{"compound": "rhombohedral ordered AlP₀.₆Sb₀.₄", "space_group": "R3m", "system": "-4.5% isotropic strain within the (101̄0) plane", "method": "r²SCAN", "(101̄0) out-of-plane strain [%]": 3.214}
{"compound": "tetragonal ordered Ba₂.₅Sr₀.₅Zn", "space_group": "I4/mmm", "method": "HSE", "aggregate compressional wave velocity VP [km/s]": 2.533, "vt (polycrystal) [km/s]": 1.524, "elastic Debye temperature θD [K]": 136.8}
{"compound": "tetragonal CuRh₃", "space_group": "I4/mmm", "method": "optPBE-vdW", "min. optical phonon freq. at Γ (imag. as negative) [cm⁻¹]": 164.4}
{"compound": "TaNbCu3Al3", "space_group": "P4mm", "method": "GGA-PBEsol", "bulk modulus K [GPa]": 147}
{"compound": "monoclinic ordered In₀.₆₂₅Al₀.₃₇₅P", "space_group": "Cm", "method": "HSE", "formation enthalpy [eV/atom]": -0.47}
{"compound": "monoclinic ordered Mg₀.₅Cd₀.₂₅Zn₀.₂₅O", "space_group": "Cm", "system": "+0.5% isotropic strain within the (001) plane", "method": "r²SCAN", "min. optical phonon freq. at Γ (imag. as negative) [cm⁻¹]": 76.00, "orientationally averaged electronic relative permittivity εr,∞": 3.654, "directionally averaged long-wavelength refractive index": 1.912}
{"compound": "tetragonal YBiV₂O₈", "space_group": "I4̄m2", "method": "HSE", "remark": "doubtful: it includes the strain energy of another functional's geometry", "ΔE_mix vs. I41/amd BiVO₄ and I41/amd YVO₄ [meV/atom]": 5.1}
{"compound": "Zr3GeO8", "space_group": "I-42m", "system": "+1% biaxial strain in the (110) plane", "method": "HSE12s", "calculated bandgap [eV]": 5.95}
{"compound": "monoclinic K₃In₂I₅", "space_group": "C2/m", "method": "GGA-PBEsol", "vt (polycrystal) [km/s]": 1.254, "elastic Debye temperature θD [K]": 120.4}
{"compound": "LaAg2Al2", "space_group": "I4/mmm", "method": "vdW-DF3-opt2", "min. optical phonon freq. at Γ (imag. as negative) [cm⁻¹]": 57.52}
{"compound": "tetragonal ZrRuIr₆", "space_group": "P4/mmm", "method": "GGA-PBEsol", "elastic constant C33 [GPa]": 533.1, "elastic constant C44 [GPa]": 246.5, "ν (Hill average)": 0.248, "aggregate compressional wave velocity VP [km/s]": 5.553, "vt (polycrystal) [km/s]": 3.214, "elastic Debye temperature θD [K]": 434.5}
{"compound": "triclinic Cu₂InScSe₃S", "space_group": "P1", "system": "lattice fixed to that of Cu₂InAlSe₃S", "method": "HSE", "calculated Eg^dir [eV]": 2.170}
{"compound": "tetragonal Gd₂ScInO", "space_group": "P4/mmm", "method": "SevenNet-l3i5 (machine-learned potential)", "remark": "not the ground state", "bulk modulus K [GPa]": 84}
{"compound": "Cs2AgRhCl6", "space_group": "Fm-3m", "method": "r²SCAN", "density [g/cm³]": 4.343, "average nearest-neighbour interatomic distance [angstrom]": 2.659, "lattice parameter a [angstrom]": 10.18, "average distance from the Ag site to its 6 nearest neighbors [angstrom]": 2.705}
{"compound": "TaMnCoAl", "space_group": "F-43m", "system": "at 1.5 GPa", "method": "HSE", "calculated Eg^dir [eV]": 1.559}
{"compound": "hexagonal CrIr₅", "space_group": "P6̄2m", "method": "SevenNet-l3i5 (machine-learned potential)", "G_Hill [GPa]": 102.7, "VRH Young's modulus [GPa]": 278.8, "elastic constant C11 [GPa]": 476.4, "elastic constant C12 [GPa]": 277.4, "elastic constant C13 [GPa]": 236.3, "elastic constant C33 [GPa]": 496.8}
{"compound": "orthorhombic MoAu₃", "space_group": "Pmmn", "method": "r²SCAN", "remark": "doubtful", "min. optical phonon freq. at Γ (imag. as negative) [cm⁻¹]": 35.39}
{"compound": "hexagonal CoAl₂", "space_group": "P6̄2m", "method": "PET-OMat-S (machine-learned potential)", "formation enthalpy [eV/atom]": -0.41}
{"compound": "trigonal MgBeSbH", "space_group": "P3m1", "method": "r²SCAN", "cell volume per atom [Å^3/atom]": 15.5}
{"compound": "tetragonal MgPb₂S₂Se", "space_group": "I4/mmm", "system": "P = 2 GPa", "method": "r²SCAN", "calculated Eg^dir [eV]": 1.516}
{"compound": "Cs₂KCuF₆ double perovskite", "method": "HSEsol", "min. optical phonon freq. at Γ (imag. as negative) [cm⁻¹]": 66.52}
{"compound": "γ-copper(I) iodide", "system": "P = 1 GPa", "method": "PET-OMAD-S (machine-learned potential)", "cell volume per atom [Å^3/atom]": 25.9, "experimental value": "CuI (F-43m) at ambient pressure: volume 27.74 Å³/atom (diffraction)"}
{"compound": "Sr2GeO4", "space_group": "I4/mmm", "system": "+2% biaxial strain in the (001) plane, other dimensions held", "method": "r²SCAN", "calculated bandgap [eV]": 3.22}
{"compound": "rock-salt magnesium selenide", "space_group": "Fm3̄m", "method": "r²SCAN", "average κL at 300 K [W m-1 K-1]": 11.64, "orientation-averaged phonon thermal conductivity at 300 K for isotopically pure material [W m-1 K-1]": 12.03}
{"compound": "B19 TiAu", "space_group": "Pmma", "system": "-1% isotropic strain within the (100) plane", "method": "r²SCAN", "magnetization M [Bohr magnetons per atom]": 0.56}
{"compound": "CaY2O4", "space_group": "Cmcm", "method": "HSE", "calculated Eg^dir [eV]": 4.849}
{"compound": "monoclinic Ni₉CuAg₂", "space_group": "C2/m", "method": "DFT-LDA", "remark": "doubtful: it includes the strain energy of another functional's geometry", "ΔE_mix vs. R3̄m Ni₃Cu and R3̄m Ni₃Ag [meV/atom]": 6.149}
{"compound": "orthorhombic TaRu₂", "space_group": "Cmmm", "method": "HSE12", "cell volume per atom [Å^3/atom]": 14.8}
{"compound": "monoclinic CsKAuP", "space_group": "P2₁/m", "method": "RPA@r2SCAN", "formation enthalpy [eV/atom]": -0.52}
{"compound": "orthorhombic La₂PtNiZn₄", "space_group": "Amm2", "method": "GGA-PBEsol", "min. optical phonon freq. at Γ (imag. as negative) [cm⁻¹]": 68.07, "λep": 0.455, "electron mean free path λ (300 K) [nm]": 4.804}
{"compound": "Al5P2AsBi2", "space_group": "C2", "method": "HSE", "cell volume per atom [Å^3/atom]": 24.9}
{"compound": "BaNiSn2", "space_group": "R-3m", "system": "on the lattice of BaPdSn2", "method": "DFT-LDA", "calculated bandgap [eV]": 0.00}